crystal & space group & system & method & remark & result & experimental value \\
\hline
WRuNb₂O₈ & P-1 & - & GGA-PBE & - & density 7.854 g/cm^3; ⟨dNN⟩ 2.014 Å; lattice parameter a 5.006 Å; cell parameter along the b axis 5.019 Å; c lattice constant 5.041 Å; mean nearest-neighbour (NN) distance of tungsten for a coordination number of 6 2.004 Å & - \\
SrN₂ (110) surface & I4/mmm & 13.6-Å-thick slab & GGA-PBEsol & - & work function Φ 1.67 eV & - \\
CdHgTe2 & R3m & In substituting for Hg, 1 in 7 & LAK & doubtful: it includes the strain energy of another functional's geometry & ΔE_sub -0.79 eV & - \\
Sn₃CaSe₂S₂ & P4/mmm & - & GGA-PBEsol & doubtful: the cell and its end members may not have kept one structure & ΔE_mix vs. Pm-3m CaSn₃Se₄ and Pm-3m CaSn₃S₄ 18.23 meV per atom & - \\
Sb2S3 & C2/m & Pb substituting for Sb (3-fold site), 1 in 12 & rev-vdW-DF2 & doubtful & net spin magnetisation per cell 0.188 μB; maximum site-projected spin moment 0.015 μB & - \\
lautite (CuAsS) & - & (100) slab, 16.8-Å-thick slab & MACE-MPA-0 (machine-learned potential) & - & γ_surf 0.35 J/m^2 & - \\
half-Heusler PtMgSb (110) surface & F-43m & 9.0-Å-thick slab & GGA-PBE & - & ⟨dNN⟩ 2.657 Å; vertical distance between the film's topmost and bottommost nuclei 6.993 Å; minimum atomic pair distance r_min 2.587 Å & - \\
GaLiAsI & R3m & - & r²SCAN & doubtful: it includes the strain energy of another functional's geometry & formation energy from the elements -0.79 eV/atom & - \\
ZnCdS₂ (11-20) surface & P3m1 & 7.9-Å-thick slab & GGA-PBEsol & - & calculated band gap 2.16 eV & - \\
α-SnSe & Pnma & - & HSE06@PBE & - & calculated minimum vertical band gap 1.284 eV & smallest direct gap 1.05 eV (orthorhombic layered Pmcn, 300 K, polarised white-light reflection/transmission) \\
WTeO₆ (10-10) surface & R-3 & 4.4-Å-thick slab & GGA-PBEsol & - & ⟨dNN⟩ 1.840 Å; vertical distance between the film's topmost and bottommost nuclei 6.364 Å; minimum atomic pair distance r_min 1.688 Å & - \\
CoMgO₂ & Pc & neutral Mg-site vacancy, 32-site supercell, all Δμ = 0 relative to the elemental phases & GGA-PBEsol & - & defect formation energy 4.17 eV & - \\
TiSiC₂ (11-20) surface & P6₃mc & 4.8-Å-thick slab & GGA-PBE & - & E_vac − E_CBM 4.07 eV & - \\
Al₆SbP₂As₃ & P31m & - & PBE+D3(BJ) & - & calculated band gap 1.66 eV & - \\
Hf₃CeO₈ & Pm-3m & - & GGA-PBEsol & doubtful: the cell and its end members may not have kept one structure & ΔE_mix vs. Fm-3m CeO₂ and Fm-3m HfO₂ 45.65 meV per atom & - \\
Pt & - & neutral monovacancy, simulation box of 27 atoms & GGA-PBEsol & - & N(E) within ~0.4 eV of EF 1.435 states/eV per atom & - \\